- tin zirconium tungsten selenide (SnZrWSe6) [P3m1, No. 156], P = 6 GPa: rev-vdW-DF2 unit-cell edge length a 3.575 angstrom, cell parameter along the c axis 17.25 angstrom, density ρ 7.549 g cm⁻³, mean nearest-neighbour (NN) spacing 2.617 angstrom, shortest Zr–neighbor distance in the first coordination shell 2.639 angstrom, d_max from Zr to its first coordination shell 2.647 angstrom
- ordered Sn2.5Ge0.5C2 [R3m, No. 160], biaxially strained by +0.75% in the (0001) plane: rev-vdW-DF2 unit-cell edge length a 3.698 angstrom, cell parameter along the c axis 46.83 angstrom, density ρ 6.415 g cm⁻³, mean nearest-neighbour (NN) spacing 2.243 angstrom, shortest Ge–neighbor distance in the first coordination shell 2.535 angstrom, d_max from Ge to its first coordination shell 2.660 angstrom
- ordered Sn0.75Ge0.25O2 [Pmmm, No. 47]: PBEsol unit-cell edge length a 3.142 angstrom, unit cell dimension b 6.608 angstrom, cell parameter along the c axis 6.673 angstrom, density ρ 6.673 g cm⁻³, mean nearest-neighbour (NN) spacing 1.997 angstrom, shortest Ge–neighbor distance in the first coordination shell 1.937 angstrom
- SnP (tin monophosphide) [P-3m1, No. 164]: PBEsol unit-cell edge length a 4.106 angstrom, cell parameter along the c axis 6.780 angstrom, density ρ 5.022 g cm⁻³, mean nearest-neighbour (NN) spacing 2.418 angstrom, minimum nearest-neighbour distance for Sn 2.657 angstrom; vs experiment: a = 4.392, c = 6.04 Å (hexagonal); SnP (hexagonal): density 4.98 g/cm³ (298 K)
- monoclinic InGaO3 [C2/m, No. 12], biaxially strained by -3% in the (001) plane: PBEsol unit-cell edge length a 12.61 angstrom, unit cell dimension b 3.136 angstrom, cell parameter along the c axis 6.166 angstrom, density ρ 6.474 g cm⁻³, mean nearest-neighbour (NN) spacing 1.895 angstrom, shortest O–neighbor distance in the first coordination shell 1.827 angstrom
- CsAu2Br3 [Cmcm]: PBE unit-cell edge length a 10.95 angstrom, unit cell dimension b 14.11 angstrom, cell parameter along the c axis 5.653 angstrom, density ρ 5.832 g cm⁻³, mean nearest-neighbour (NN) spacing 2.852 angstrom
- monoclinic tungstic oxide [P21/c, No. 14]: PBEsol unit-cell edge length a 7.619 angstrom, unit cell dimension b 7.500 angstrom, cell parameter along the c axis 7.699 angstrom, density ρ 7.002 g cm⁻³, mean nearest-neighbour (NN) spacing 1.809 angstrom, conventional unit-cell parameter β 90.37 °; vs experiment: a = 7.297, b = 7.528, c = 7.68 Å (monoclinic, powder, P21/n setting, XRD Rietveld refinement, on the paper's own axes), density 7.16 g/cm³ (specific gravity)
- iron copper selenide (Fe3Cu3Se4) [Cm, No. 8]: PBEsol unit-cell edge length a 9.111 angstrom, unit cell dimension b 8.625 angstrom, cell parameter along the c axis 4.115 angstrom, density ρ 6.929 g cm⁻³, mean nearest-neighbour (NN) spacing 2.360 angstrom, conventional unit-cell parameter β 92.43 °
- ordered TiSi0.5Ge0.5O4 [Imm2, No. 44], biaxially strained by -3% in the (001) plane: r2SCAN unit-cell edge length a 6.065 angstrom, unit cell dimension b 6.105 angstrom, cell parameter along the c axis 5.925 angstrom, density ρ 4.911 g cm⁻³, mean nearest-neighbour (NN) spacing 1.815 angstrom, shortest Ge–neighbor distance in the first coordination shell 1.850 angstrom
- ZrTi2MoSi8 [C222], -3.6% uniaxial strain along [001]: PBE unit-cell edge length a 8.407 angstrom, unit cell dimension b 8.746 angstrom, cell parameter along the c axis 4.668 angstrom, density ρ 4.912 g cm⁻³, mean nearest-neighbour (NN) spacing 2.545 angstrom, shortest Zr–neighbor distance in the first coordination shell 2.653 angstrom
- C1 N1 Ti2 [R-3m, No. 166], uniaxial strain ε = +2.4% along [1-100]: PBE unit-cell edge length a 3.083 angstrom, cell parameter along the c axis 14.82 angstrom, density ρ 5.044 g cm⁻³, mean nearest-neighbour (NN) spacing 2.144 angstrom, shortest Ti–neighbor distance in the first coordination shell 2.143 angstrom, d_max from Ti to its first coordination shell 2.189 angstrom
- CsLaS2 [R-3m], +1% biaxial strain in the (0001) plane: PBEsol unit-cell edge length a 4.326 angstrom, cell parameter along the c axis 23.60 angstrom, density ρ 4.376 g cm⁻³, mean nearest-neighbour (NN) spacing 3.051 angstrom, shortest Cs–neighbor distance in the first coordination shell 3.504 angstrom, d_max from Cs to its first coordination shell 3.504 angstrom; vs experiment: unstrained CsLaS2 (α-NaFeO2 type, R-3m): a = 4.306, c = 24.08 Å (X-ray diffraction)